r2SCAN+U predicts that a random solid solution of Sr$_3$V$_{0.5}$Mn$_{1.5}$O$_7$ in I4/mmm has a V/N of 12.4 Å3/atom.
r²SCAN gives La3InO3 in C2/m a V/N of 22.7 Å3/atom.
r²SCAN predicts that a random alloy of Pb0.738Ti0.262O2 in P42/mnm has a V/N of 13.1 Å3/atom.
r²SCAN predicts that Aurivillius-phase Bi$_2$W$_2$O$_9$ in Pbcn has a V/N of 13.6 Å3/atom. In experiments on it, the volume is 13.41 Å³/atom (298 K, diffraction).
r2SCAN+rVV10 gives In(SeH)Se in Pc a V/N of 24.3 Å3/atom.
r²SCAN predicts that a random solid solution of Sc$_{0.25}$V$_{0.75}$B$_2$ in P6/mmm has a V/N of 8.2 Å3/atom.
r²SCAN predicts that a random solid solution of Pd$_{0.25}$Ni$_{0.75}$Si in Pnma has a V/N of 12.7 Å3/atom.
r2SCAN+rVV10 predicts that Cs2CrCl4 in I4/mmm has a V/N of 30.4 Å3/atom.